First-principles data

Within r²SCANh, CsRb2AsO4 [I-42m] is found to have a calculated lowest direct bandgap of 4.775 eV.

Within r2SCAN meta-GGA, Hf3TiFe2 [Amm2, #38] (remark: doubtful) is found to have a formation enthalpy of -0.04 eV per atom.

Co4Cu5Ni [P2/m, #10] was studied in DFT (PBEsol), where its net spin moment equals 0.70 Bohr magnetons per atom.

Ba2BiSbO2Te3 [Cm, #8] was studied in mBJ, where its calculated lowest direct bandgap equals 1.364 eV.

SrAg2SnS3Se [P1, #1] was studied in HSE06 hybrid DFT, where its maximum distance from Sr to its first-shell neighbors equals 3.445 Å.

Ag7Cu [C2/m] was studied in GFN1-xTB (tight binding), where its energy relative to the P4/mmm phase equals 5.13 meV/atom.

Within HSE06 hybrid DFT, Sb2S3 [R-3c, #167] (under an applied pressure of 1.5 GPa) is found to have a length of lattice vector a of 7.475 Å, a unit-cell parameter c of 16.41 Å, a calculated density of 4.263 g cm⁻³, an average nearest-neighbor distance of 2.541 Å, a shortest Sb–neighbor distance in the first coordination shell of 2.541 Å and a maximum distance from Sb to its first-shell neighbors of 3.013 Å. As measured, Sb2S3 (black, Pnma) at ambient pressure has a density of 4.64 g/cm³ (298 K).

Within r2SCAN meta-GGA, V3Zn2 [I4/mmm, #139] (uniaxial ε_[110] = +1.5%, ε⊥ = 0) is found to have an average nearest-neighbor distance of 2.550 Å, a shortest V–neighbor distance in the first coordination shell of 2.550 Å and a maximum distance from V to its first-shell neighbors of 2.780 Å.

LiTiPb2O6 [R3, #146] (-3% axial strain in the [1-100] direction) was studied in HSE06 hybrid DFT, where its calculated band gap equals 0.00 eV.

Within PET-OMAD-S (machine-learned potential), dolomite CaMgC2O6 [R-3, #148] (-0.8% axial strain in the [11-20] direction) is found to have a mean atomic volume of 10.6 Å³ per atom. In the lab, unstrained CaMgC2O6 (R-3) shows a volume of 10.65 Å³/atom (diffraction).

Sr2AuP [R3m] was studied in LC-ωPBE+SOC, where its calculated lowest direct bandgap equals 5.031 eV, its modulus of rigidity (Hill average) equals 16.18 GPa, its isotropic Young's modulus in the Voigt–Reuss–Hill (VRH) scheme equals 41.27 GPa, its single-crystal elastic constant C11 equals 61.66 GPa, its single-crystal elastic constant C12 equals 22.43 GPa and its single-crystal elastic constant C13 equals 16.23 GPa.

In2CoNiSn2 [R3m, #160] (-0.8% equibiaxial strain in (11-20)) was studied in r2SCAN meta-GGA, where its (11-20) out-of-plane strain equals 0.716 %.

Pb6CdS7 [I4/mmm, #139] was studied in DFT (PBEsol), where its mean atomic volume equals 24.9 Å³ per atom.

Sc4CoCu2Ga [R-3m] (+1.2% biaxial strain in the (10-10) plane) was studied in r2SCAN meta-GGA, where its density of states within about 0.2 eV of the Fermi energy equals 0.590 states/eV per atom, its E_strain equals 2.520 meV/atom and its average of the two in-plane principal stresses (tension taken as positive) equals 1.972 GPa.

NbMoWReSe8 [Pmm2, #25] was studied in DFT-LDA, where its mean atomic volume equals 19.2 Å³ per atom.

NaAgI6 [P-1] (+1.5% biaxial strain in the (001) plane) was studied in AM05 (remark: doubtful: it relaxed to a cell whose proportions differ from the given one's by over 8%), where its directionally averaged hole effective mass (harmonic mean) equals 0.225 m_0, its E_strain equals 0.756 meV/atom and its average of the two in-plane principal stresses (tension taken as positive) equals 0.195 GPa.

Within MACE-MPA-0 (machine-learned potential), Mg2AlBiO6 [R3] (remark: without LO-TO splitting) is found to have a highest-frequency Γ mode without LO–TO splitting of 599 1/cm.

Within r2SCAN meta-GGA, V2CS [P63/mmc] is found to have a calculated band gap of 0.00 eV.

Within r²SCAN+D3(BJ), Ta2MoS2Se4 [P3m1, #156] is found to have a mean atomic volume of 21.3 Å³ per atom.

Within r²SCAN+rVV10, CTe2 [Pbcn, #60] is found to have a calculated band gap of 0.97 eV.

Within rev-vdW-DF2, B1 CdO is found to have a density of states within about 0.4 eV of the Fermi energy of 0.330 states/eV per atom.

Within HSE06 hybrid DFT, Ga3Al2As5 [I-4m2, #119] (uniaxial ε_[100] = +3%, ε⊥ = 0) (remark: doubtful: the k-mesh, or the interpolation on it, may be too coarse) is found to have a calculated lowest direct bandgap of 1.548 eV. In the lab, Al0.40Ga0.60As (alloy, F-43m) shows a band gap of 1.92 eV (film, 296 K, band-edge photoluminescence peak energy, composition by AES).

TaNb6WC4 [P3m1, #156] (-0.5% equibiaxial strain in (0001)) was studied in PBEsol+DMFT, where its largest paramagnetic-state d-shell local moment at long times equals 0.056 Bohr magnetons, its largest instantaneous d-electron local moment equals 1.685 Bohr magnetons and its quasiparticle mass renormalization equals 1.059.

Within r2SCAN meta-GGA, LiSc2BiO6 [R3, #146] (under biaxial strain of -2.25% in the (0001) plane, other dimensions fixed) is found to have an electron effective mass of 0.79 m_0.